{"formula": "Rb₂Li₂ZrTe₄", "sg": "No. 5", "case": "neutral point defect V(Rb), 36-atom cell", "xc": "DFT-r2SCAN", "mean radial displacement of the defect's first coordination shell (positive outward) [angstrom]": -0.031, "largest atomic shift in the host crystal [angstrom]": 0.235}
{"formula": "In₆AlAs₂Sb₅", "sg": "No. 8", "case": "neutral point defect In(Sb) (site 1 of 5), 42-atom cell, from the pure elements", "xc": "SevenNet-0 (machine-learned potential)", "formation energy [eV]": 0.80}
{"formula": "Fr₂NaAsBr₆", "sg": "No. 225", "case": "point defect Ti(As), 1 in 4", "xc": "OFR2", "total spin magnetic moment of the cell [μ_B]": 1, "highest spin moment of any atom [μ_B]": 0.895}
{"formula": "1T-tin disulfide", "case": "point defect Ge(Sn), 1 in 9", "xc": "HSE06+D3(BJ)", "remark": "doubtful: it includes the strain energy of another functional's geometry", "substitution energy [eV]": 0.84}
{"formula": "Cs2Mn3Se4", "sg": "Ibam", "case": "neutral Mn interstitial, 36-atom cell, from the pure elements", "xc": "r2SCAN+rVV10", "remark": "not the ground state; doubtful: it includes the strain energy of another functional's geometry", "formation energy [eV]": 1.20}
{"formula": "InAl3AsSb3", "sg": "Amm2", "case": "neutral As-on-In antisite, 32-atom cell", "xc": "HISS", "calculated largest energy gap near the Fermi level [eV]": 0.864, "calculated ε(lowest unoccupied) − ε(highest occupied) [eV]": 0.864}
{"formula": "Cd₂HgSeTe₂", "sg": "No. 36", "case": "(010)-oriented surface, 3.9 Å film", "xc": "PBEsol+D3", "remark": "doubtful: it includes the strain energy of another functional's geometry", "surface energy [J/m²]": 0.37}
{"formula": "Mn₂Fe₂Ni", "sg": "No. 8", "xc": "DFT-HSE06", "N(E) within ~0.4 eV of EF [states/eV per atom]": 0.923}
{"formula": "CaLaPd₂As₂", "sg": "No. 164", "case": "(112̄0)-oriented surface, 8.6 Å film", "xc": "DFT-PBEsol", "work function φ [eV]": 4.16}
{"formula": "elpasolite Rb₂NaCrF₆", "case": "(110)-oriented surface, 5.9 Å film", "xc": "r2SCAN+rVV10", "highest spin moment of any atom [μ_B]": 2.496}
{"formula": "TaW₃Se₇Te", "sg": "No. 156", "case": "neutral point defect V(Se) (site 6 of 7), 48-atom cell", "xc": "DFT-r2SCAN", "N(E) within ~0.4 eV of EF [states/eV per atom]": 0.261}
{"formula": "Rb₄GaI₅", "sg": "No. 79", "case": "(100)-oriented surface, 22.5 Å film", "xc": "DFT-PBEsol", "surface energy [J/m²]": 0.11}
{"formula": "Ti₆CSb₂", "sg": "No. 189", "case": "point defect Cl(C), 1 in 6", "xc": "SOGGA", "remark": "doubtful: it includes the strain energy of another functional's geometry", "substitution energy [eV]": 0.66}
{"formula": "SrBiO2Cl", "sg": "P21/m", "case": "(010) surface, 8.4 Å film", "xc": "HSEsol", "calculated minimum direct energy gap [eV]": 4.369, "measured": "bulk SrBiO2Cl (Cmcm): band gap = 3.5 eV (powder)"}
{"formula": "Ta4SiSe8", "sg": "F-43m", "case": "Bi substituting for Si, 1 in 4", "xc": "SevenNet-0 (machine-learned potential)", "substitution energy [eV]": 0.66}
{"formula": "Mg₁₄ZnSi", "sg": "No. 187", "case": "neutral point defect V(Mg) (next to 10 Mg and 2 Si), 32-atom cell, from the pure elements", "xc": "PET-OMat-S (machine-learned potential)", "formation energy [eV]": 0.63}
{"formula": "PdIn₂", "sg": "No. 70", "case": "(010)-oriented surface, 9.8 Å film", "xc": "DFT-HSE06", "remark": "doubtful: it includes the strain energy of another functional's geometry", "surface energy [J/m²]": 0.77}
{"formula": "MoRuGe4", "sg": "P21/m", "xc": "OFR2", "N(E) within ~0.4 eV of EF [states/eV per atom]": 0.410}
{"formula": "CdZn4S2Se3", "sg": "Imm2", "xc": "Stillinger-Weber (force field)", "remark": "without LO-TO splitting", "ω_max(Γ) [1/cm]": 438}
{"formula": "La₅In₂As", "sg": "No. 140", "case": "neutral point defect As(In), 32-atom cell", "xc": "DFT-r2SCAN", "N(E) within ~0.4 eV of EF [states/eV per atom]": 0.923}
{"formula": "Sr₂PdAuIn₄", "sg": "No. 38", "xc": "BEEF-vdW", "remark": "doubtful: it includes the strain energy of another functional's geometry", "formation energy from the elements [eV/atom]": -0.52}
{"formula": "NbNiSn", "sg": "No. 216", "case": "(110)-oriented surface, 10.5 Å film", "xc": "DFT-HSE06", "work function φ [eV]": 4.58}
{"formula": "MgLa₇", "sg": "No. 225", "case": "neutral point defect V(Mg), 32-atom cell", "xc": "DFT-r2SCAN", "mean radial displacement of the defect's first coordination shell (positive outward) [angstrom]": 0.072, "largest atomic shift in the host crystal [angstrom]": 0.072}
{"formula": "HfCrS₂Te₂", "sg": "No. 10", "case": "2D form, 1 layer", "xc": "DFT-PBEsol", "N(E) within ~0.2 eV of EF [states/eV per atom]": 0.368, "spin polarisation near the Fermi level [%]": 57.01, "highest spin moment of any atom [μ_B]": 2.973}